DFT (r2SCAN) predicts that ScHf2N2 (Immm) has a volume of 14.0 Å³/atom. r2SCAN+rVV10 gives Bi2OS2 (P4/nmm) a volume of 21.7 Å³/atom. r2SCAN+rVV10 predicts that ordered Mg0.125Hg0.875Te (F-43m) has a volume of 34.6 Å³/atom. r2SCAN+D4 predicts that Ta2Mo2O11 (R-3m) has a volume of 15.4 Å³/atom. r2SCAN+rVV10 predicts that Hg3In4S (Cmmm) has a volume of 25.1 Å³/atom. optB86b-vdW predicts that Sr2NCl (strontium nitride chloride) (R-3m) has a volume of 22.7 Å³/atom. Measurements on Sr2NCl (R-3m) find a volume of 22.81 Å³/atom (diffraction). r2SCAN+U gives BaTm2NiO5 (Immm) a volume of 13.2 Å³/atom. As measured, BaTm2NiO5 (Immm) has a volume of 13.41 Å³/atom (diffraction). DFT (r2SCAN) gives Zr6ZnSn (Pm-3) a volume of 21.6 Å³/atom. hybrid DFT (HSE06) predicts that CaTi4O9 (P4/n) has a volume of 12.7 Å³/atom. DFT (r2SCAN) predicts that Sc3SiTe2 (R-3m) has a volume of 24.0 Å³/atom. r2SCAN+rVV10 predicts that YGa2S4 (R-3m) has a volume of 22.6 Å³/atom. DFT (r2SCAN) predicts that CoAl2O4 (Fd-3m) has a volume of 9.5 Å³/atom. r2SCANh gives Cu2HgGeSeS3 (Cm) a volume of 20.6 Å³/atom. DFT (r2SCAN) gives zinc-blende beryllium sulfide a volume of 14.4 Å³/atom. r2SCAN+D4 predicts that Sb2Te2S (R-3m) has a volume of 30.2 Å³/atom. hybrid DFT (HSE06) gives Zn4Se3S (P-43m) a volume of 22.3 Å³/atom. r2SCAN+rVV10 predicts that Bi3Se4Br (C2/m) has a volume of 28.8 Å³/atom. DFT (r2SCAN) gives Sr2Cu2ZrS5 (C2/m) a volume of 20.7 Å³/atom. DFT (r2SCAN) gives Y2Hf2N3 (C2/m) a volume of 15.1 Å³/atom. r2SCAN+rVV10 predicts that Al2Si2O7 (C2/c) has a volume of 10.4 Å³/atom. DFT (r2SCAN) predicts that BaPdZn3 (Imma) has a volume of 22.4 Å³/atom. r2SCAN+rVV10 gives PbIn2Te4 (Cccm) a volume of 34.5 Å³/atom. r2SCAN+rVV10 gives ordered FeGe0.5Si0.5 (P4/mmm) a volume of 10.8 Å³/atom. DFT (r2SCAN) gives ordered Hf0.25Ti0.75B2 (P6/mmm) a volume of 8.9 Å³/atom. DFT (r2SCAN) gives ThZr4 (I4/m) a volume of 24.9 Å³/atom. DFT (r2SCAN) gives YGa3 (P63/mmc) a volume of 19.2 Å³/atom. r2SCAN+rVV10 gives rhombohedral bismuth telluride a volume of 35.5 Å³/atom. Experimentally, Bi2Te3 (R-3m) has a volume of 33.95 Å³/atom (diffraction). DFT (r2SCAN) gives LaMg4Cu (P-62m) a volume of 23.2 Å³/atom. DFT (r2SCAN) predicts that NaSrTa2O6F (Imma) has a volume of 13.2 Å³/atom. r2SCAN+U predicts that GaCrO3 (C2/c) has a volume of 10.5 Å³/atom. r2SCAN+D4 gives Ta2SbS10 (P21212) a volume of 28.1 Å³/atom. DFT (r2SCAN) gives HoNi2Si3 (I4/mmm) a volume of 14.8 Å³/atom.